Calculated properties

Calculations on rock salt SnTe [Fm-3m, cubic] with r²SCAN yield a lattice parameter a of 6.371 Å, a ρ of 6.327 g/cc, an average nearest-neighbour interatomic distance of 3.185 Å, a distance from tin to the closest atom in its first coordination shell of 3.185 Å and a distance from tin to the furthest atom in its first coordination sphere of 3.185 Å. In experiments on it, a = 6.298 Å (cubic) and the density is 6.452 g/cm³ (300 K).
Calculations on tetragonal ZrSiTe [P4/nmm, tetragonal] (biaxially strained by +1% in the (100) plane, cell otherwise fixed) with PBE+D3(BJ) yield a softest optical mode frequency at q = 0 (negative if unstable) of 87.23 cm⁻¹.
With rev-vdW-DF2, we obtain for Nb2WMoS8 [Pmm2] (+2% biaxial strain in the (010) plane) an average volume per atom of 18.8 Å3/atom.
With r2SCAN+rVV10, we obtain for orthorhombic NbWMo2S8 [Pmm2, orthorhombic] (ε_[100] = +2.4%, uniaxial) a density of states N(E) averaged over approximately EF ± 0.4 eV of 0.273 states/eV per atom.
With GLLB-SC, we obtain for GeSi3 [Cmcm] (+3% uniaxial strain along [001]) a calculated band gap Eg of 0.56 eV.
Calculations on Ru2Cl3Br3 [Amm2] (+1% uniaxial strain along [100]) with rev-vdW-DF2 yield a distance from ruthenium to the furthest atom in its first coordination sphere of 2.489 Å and a mean ε_trans of -0.216 %.
With GGA-PBE, we obtain for monoclinic Ge8SSe7 [Pm, monoclinic] (biaxially strained by +3% in the (001) plane) a hole effective mass mh* harmonically averaged over directions of 0.488 mₑ.
With HSE06@PBE, we obtain for monoclinic Hf2ZrGeO8 [P2/m, monoclinic] a calculated minimum direct energy gap of 4.413 eV.
Calculations on orthorhombic TiHfO4 [Cmmm, orthorhombic] (biaxially strained by +0.8% in the (001) plane) with GLLB-SC yield a conduction-band effective mass of 1.20 mₑ.
With AM05, we obtain for tetragonal HfO2 (remark: doubtful: it includes the strain energy of another functional's geometry) a total energy with respect to the C2/m structure of -14.17 meV/atom.
With GGA-PBE, we obtain for Mn2PtPd [Pmmm] (+1.2% uniaxial strain along [100]) a calculated band gap Eg of 0.00 eV.
Calculations on monoclinic PtPdRu2Si4 [Pm, monoclinic] (with the lattice vectors of PtPdNi2Si4) with GGA-PBE yield an average nearest-neighbour interatomic distance of 2.401 Å and an avg. NN distance at the Ru site (10 neighbors) of 2.602 Å.
With LDA, we obtain for monoclinic In2Sb2SeTe5 [Cm, monoclinic] an average volume per atom of 29.5 Å3/atom.
With PET-OMat-S (machine-learned potential), we obtain for ZrMoN2 [P3m1] a bulk modulus B of 257 GPa.
With PET-OMat-S (machine-learned potential), we obtain for tetragonal PbGeC2 [P-4m2, tetragonal] (ε_[110] = -1%, uniaxial) (remark: without LO-TO splitting) a maximum zone-center phonon frequency (no LO-TO splitting) of 618 cm⁻¹.
With LDA, we obtain for cubic GaN (ε_[111] = -1.5%, uniaxial) a mean clamped-ion dielectric constant of 6.090. When unstrained GaN (zinc blende, F-43m) is measured, the electronic permittivity is 5.35 (single crystal, 300 K).
Calculations on stannite Cu2HgSiTe4 [I-42m, tetragonal] with r²SCAN yield a calculated minimum direct energy gap of 0.317 eV.
Calculations on KBiHf2O6 [Amm2] (+0.75% biaxial strain in the (100) plane) with PET-OMat-S (machine-learned potential) yield an average volume per atom of 14.5 Å3/atom.
With bond-order (force field), we obtain for zinc blende ZnTe (biaxially strained by +2% in the (111) plane) an E_strain of 6.230 meV/atom and an avg. in-plane stress (+ = tension) of 1.734 GPa.
Calculations on yavapaiite-type BaGeP2O8 with GGA-PBEsol yield an average volume per atom of 13.1 Å3/atom. When BaGeP2O8 (C2/m) is measured, the volume is 12.95 Å³/atom (293 K, diffraction).
Calculations on trigonal NbS2 [P-3m1, trigonal] with PBE+D3(BJ) yield a softest optical mode frequency at q = 0 (negative if unstable) of 232.7 cm⁻¹.
With GGA-PBEsol, we obtain for rhombohedral ScAlO3 [R3c, rhombohedral] a hole effective mass mh* harmonically averaged over directions of 1.058 mₑ, a VRH shear modulus G of 103.3 GPa, an E_Hill of 262.2 GPa, an elastic stiffness constant C11 of 383.2 GPa and an elastic stiffness constant C12 of 177.9 GPa. When ScAlO3 (perovskite, Pnma) is measured, the shear modulus is 140 GPa (isotropic aggregate value).
With HSE, we obtain for monoclinic Hf2ZrSiO8 [Pm, monoclinic] (with the lattice vectors of Hf2ZrTiO8) a calculated band gap Eg of 5.61 eV.
With LAK, we obtain for ZrWO5 [Pm] (remark: doubtful: it includes the strain energy of another functional's geometry) an E_form of -2.90 eV/atom.
Calculations on Ga3B3N5As [P3m1] with r²SCAN yield a density of states N(E) averaged over approximately EF ± 0.4 eV of 0.099 states/eV per atom.
With r²SCAN, we obtain for C14 ScFe2 [P63/mmc] a magnetic moment per atom of 1.05 μ_B/atom. Measurements on it find a net moment of 0.773 μB/atom (at 4 K, from magnetisation isotherms, on a powder).
With GGA-PBE, we obtain for hexagonal PrVSi3 [P6_3/mmc, hexagonal] an E_form of -0.54 eV/atom.
Calculations on B2 AuZn (biaxially strained by +1% in the (001) plane) with GGA-PBEsol yield a calculated band gap Eg of 0.00 eV. In experiments on unstrained AuZn (CsCl type, Pm-3m), the band gap is 0 eV (a metal, no gap).
Calculations on cubic ScAg2Mg [Fm-3m, cubic] (biaxially strained by -2.4% in the (110) plane) with PET-OMAD-S (machine-learned potential) yield an E_strain of 10.21 meV/atom and an avg. in-plane stress (+ = tension) of -3.961 GPa.
With PET-MAD-S 1.6 (machine-learned potential), we obtain for trigonal YF3 [P-3m1, trigonal] (at a pressure of 12 GPa) an average volume per atom of 13.0 Å3/atom. Experimentally, YF3 (Pnma) at ambient pressure has a volume of 11.96 Å³/atom (diffraction).
Calculations on tetragonal Sr2ZrTiO6 [I4/m, tetragonal] with GGA-PBE yield an E_form of -3.20 eV/atom.
Calculations on tetragonal ZnSc2Se4 [I-42m, tetragonal] (with the lattice vectors of ZnIn2Se4) with LDA yield a conduction-band effective mass of 0.60 mₑ.